First-principles data

r²SCAN+rVV10 gives the (010) face of Na2TiP2 in Ibam (against: CdTe) an ionization energy (IE) calculated with a semilocal XC functional of 3.64 eV and an electron affinity χ from a semilocal functional of 3.10 eV.
r2SCAN gives GaAl2Sb3 in Cc an atomic volume of 29 Å³ per atom.
r2SCAN predicts that CuMg2IrO6 in P1 has a calculated band-gap energy of 0.4 eV.
r2SCAN predicts that V4GaN2 in Cmcm has a mass density of 6.50 g/cc, a decomposition energy (negative if stable) of 74 meV/atom, a cohesion energy of 5.34 eV/atom and a density of states at the Fermi level of 0.63 per eV per atom.
r2SCAN gives Au3Bi5Sb in P31m a mean E_vac for a set of vacancies of 0.80 eV.
r2SCAN predicts that HfAu5 in C2/m has an incompressibility of 148 GPa.
r²SCAN+rVV10 gives La3Pd2Cu9 in Immm an atomic volume of 17 Å³ per atom.
r2SCAN predicts that BaPdZn in P6_3/mmc has an incompressibility of 48 GPa.
r2SCAN gives the (151) face of NbIr5 in Cmmm a work function φ of 5.0 eV.
r2SCAN gives the (10-11) face of SrNi2Al9 in P6/mmm (treated as non-magnetic) a work function φ of 3.7 eV.
r²SCAN+rVV10 predicts that Li4Ge5O12 in P-1 has an atomic volume of 10 Å³ per atom. Experiment gives Li4Ge5O12 (P-1) a volume of 9.88 Å³/atom (diffraction).
r²SCAN+rVV10 gives the neutral V(Te) defect in Zn3Al2Te6 in C2 (Te-rich conditions) a ΔEf of 2.7 eV.
G0W0@r²SCAN (with r²SCAN's spin-orbit coupling added) predicts that Ge2Sb2S5 in P-3m1 has a calculated lowest direct energy gap at the G0W0 level including spin–orbit interaction of 0.76 eV and a calculated G₀W₀+SOC gap difference Eg(direct) − Eg(fundamental) of 0.00 eV.
the study of a defect in HSE06 (in r²SCAN's lattice) gives the Li(i) defect in ordered PbZr0.625Ti0.375O3 in Pm a depth of the defect donor level from the conduction band edge (HSE06 hybrid functional) of 0.60 eV and a deepest defect transition level measured from the nearer of the VBM and CBM (HSE06) of 0.60 eV.
r2SCAN gives the (10-1) face of Zr2S3 in C2/m a work function φ of 4.0 eV.
r2SCAN gives the (10-10) surface of Zr5Sn3Si in P63/mcm (remark: on (10−10), next to Zr) a final-state energy for H2 dissociation onto adjacent sites (r2SCAN) of -1.26 eV.